formula & symmetry & case & functional & remark & result & experimental value \\
\hline
LaAcP$_2$ & #166 & - & r2SCAN meta-GGA & - & E$_{form}$ -1.78 eV per atom & - \\
disodium molybdate (Na$_2$MoO$_4$) & #62 & - & r2SCAN meta-GGA & - & average volume per atom 15.2 Å³/atom & Na2MoO4 (Fd-3m): volume 13.50 Å³/atom (298 K, diffraction) \\
Al$_3$O$_4$(OH) & #9 & compare: mixture & DFT (PBEsol) & - & GGA-PBEsol atomic volume 8.03 Å³/atom; E$_{form}$ at the PBEsol level -2.749 eV per atom & - \\
BaCa$_7$N$_4$ & #11 & - & DFT-LDA & - & net magnetic moment μ 0.00 μB per atom & - \\
Cs$_{16}$W$_7$O$_{29}$ & #1 & native O interstitial & r2SCAN meta-GGA & - & relaxation volume of one O interstitial -6.6 Å^3; net cell magnetic moment change ΔM for one added O atom 0.00 Bohr magnetons & - \\
CoBe3Zn2 & R-3m & (0001) surface & RPBE & - & chlorine adsorption energy calculated with the RPBE functional -1.64 eV; energy of adsorption of OH (GGA-RPBE) -1.67 eV; ΔE_Cl* − ΔE_OH* from RPBE 0.03 eV & - \\
lanthanum(III) tungstate (La$_2$W$_3$O$_{12}$) & #113 & - & HSE06 (on a learned potential's structures, which DFT didn't relax again where its forces were small, with any size correction from that potential's own relaxations, and in HSE06's lattice) & here with no correction for the supercell's size & E$_m$ (Cu_i, lowest-barrier path, HSE06) 0.69 eV & - \\
LaY$_3$Se$_4$ & #194 & - & r2SCAN+rVV10 & - & ρ 6.05 g cm⁻³; energy relative to competing phases 8 meV atom⁻¹; E$_{coh}$ 5.60 eV per atom; Fermi-level density of states 0.49 per eV per atom & - \\
OsSeS & #198 & - & r2SCAN+rVV10 & - & K$_0$ 195 GPa & - \\
LiBaGa$_2$AlN$_4$ & #87 & - & r2SCAN+U, at the ground state's structure & - & estimated depth of the Ce³⁺ 5d level below the conduction band edge 0.64 eV & - \\
Cs$_2$B$_6$H$_6$ & #225 & - & HSE06 hybrid DFT & - & calculated electronic band gap 5.20 eV & - \\
Ti$_3$W$_2$NiCu$_3$ & #107 & - & r2SCAN, from the Fermi surface & - & average Drude plasma frequency 3.49 eV & - \\
LuSc$_2$Ge$_3$ & #63 & - & r2SCAN meta-GGA & - & net magnetic moment μ 0.00 μB per atom & - \\
NiAl$_2$Te$_4$ & #166 & - & r2SCAN+rVV10 & - & E$_{form}$ -0.40 eV per atom & - \\
2H-niobium(IV) selenide & - & - & r2SCAN+rVV10 & - & G 27 GPa; Young's modulus 68 GPa & - \\
Ba3Ga2N4 & Pnna & - & r2SCAN+rVV10 & - & average volume per atom 17.9 Å³/atom & volume 18.23 Å³/atom (diffraction) \\
LaBe$_2$PN$_4$ & #152 & - & r2SCAN meta-GGA & - & average volume per atom 10.3 Å³/atom & - \\
Be$_2$GeSiAs$_4$ & #17 & - & r2SCAN+rVV10 & - & calculated direct gap E$_g$^dir 1.08 eV & - \\
BaHgSe$_2$(100) surface & #29 & - & r2SCAN+rVV10 & - & surface energy γ 0.49 J m-2 & - \\
MgBAsO$_5$(001) surface & #14 & - & r2SCAN meta-GGA & - & VBM depth below vacuum 7.01 eV & - \\
GaTi14NbO32 & I-4m2 & no spin & r2SCAN+U & - & average volume per atom 11.6 Å³/atom & - \\
Y4C3 & I-43d & - & HSE06 hybrid DFT & - & calculated electronic band gap 1.14 eV & - \\
HoAgO$_2$ & #166 & - & HSE06 hybrid DFT & 4f levels left out & calculated direct gap E$_g$^dir 4.34 eV & - \\
LaCuSb$_2$(102) surface & #129 & - & DFT (PBEsol) & - & work function 3.80 eV & - \\
TaNi$_2$Pd & #139 & - & r2SCAN meta-GGA & - & net magnetic moment μ 0.00 μB per atom & - \\
ZnSc4Ga2GeS12 & P21 & - & r2SCAN meta-GGA & - & net magnetic moment μ 0.00 μB per atom & - \\
GdIn15Ge8Te48 & P1 & - & r2SCAN+rVV10 & - & K$_0$ 26 GPa & - \\
KLaCu$_2$Sb$_2$S$_6$ & #31 & - & r2SCAN+rVV10 & - & ρ 4.60 g cm⁻³; energy relative to competing phases 48 meV atom⁻¹; E$_{coh}$ 4.05 eV per atom & - \\
Sr$_4$LaAsSe$_4$(110) surface & #87 & - & r2SCAN+rVV10 & - & surface energy γ 0.68 J m-2 & - \\
KGa$_3$O$_5$ & #33 & - & r2SCAN meta-GGA & - & E$_{form}$ -2.04 eV per atom & - \\
Zn$_4$TeSe$_3$(11$\bar{2}$0) surface & #156 & - & r2SCAN+rVV10 & - & surface energy γ 0.42 J m-2 & - \\
Ba$_2$GaNbO$_6$(10$\bar{1}$1) surface & #194 & - & r2SCAN meta-GGA & - & surface energy γ 1.18 J m-2 & - \\